Simulation summary

Task: estimate the r2SCAN result for HfLiRbS3 [Cmcm, no. 63].
Answer: volume 23 Å³ per atom

In experiments on TiBr3 (R-3), the volume is 28.21 Å³/atom (diffraction).
Task: estimate the r2SCAN+rVV10 result for titanium tribromide [Fddd, no. 70].
Answer: volume 28 Å³ per atom

Q: What does r2SCAN+D4 give for AsSeS [C2, no. 5]?
A: The volume is 26 Å³ per atom.

Q: What does HSE06 give for LiGeSeS [P-1, no. 2]?
A: The volume is 23 Å³ per atom.

Task: estimate the LDA result for HfSc3C2 [P-3m1, no. 164].
Answer: volume 16 Å³ per atom

Task: estimate the r2SCAN result for Li2RuAl [F-43m].
Answer: volume 13 Å³ per atom

Task: estimate the r2SCAN+rVV10 result for Pt5Te8 [P-3m1, no. 164].
Answer: volume 25 Å³ per atom

Q: What does r2SCAN give for TbRhAl2 [Cmcm]?
A: The volume is 19 Å³ per atom.

Task: estimate the r2SCAN result for ordered Na0.5Li3.5V4B9F [P3m1, no. 156].
Answer: volume 10 Å³ per atom

Q: What does HSE06 give for V8Hf3BaO24 [P-1, no. 2]?
A: The volume is 14 Å³ per atom.

Task: estimate the r2SCAN result for Ba6OSe2F6 [P-31m, no. 162].
Answer: volume 25 Å³ per atom

Task: estimate the r2SCAN result for NiN2 [Pnnm].
Answer: volume 8 Å³ per atom

Q: What does r2SCAN+rVV10 give for NdLiS2 [R-3m, no. 166]?
A: The volume is 22 Å³ per atom.

Q: What does r2SCAN give for Hg3O5As [P21/c, no. 14]?
A: The volume is 16 Å³ per atom.

Task: estimate the HSEsol result for Mg23Sb2Se15S8 [P1, no. 1].
Answer: volume 25 Å³ per atom

Task: estimate the HSE06+D3 result for GePH [R3m].
Answer: volume 17 Å³ per atom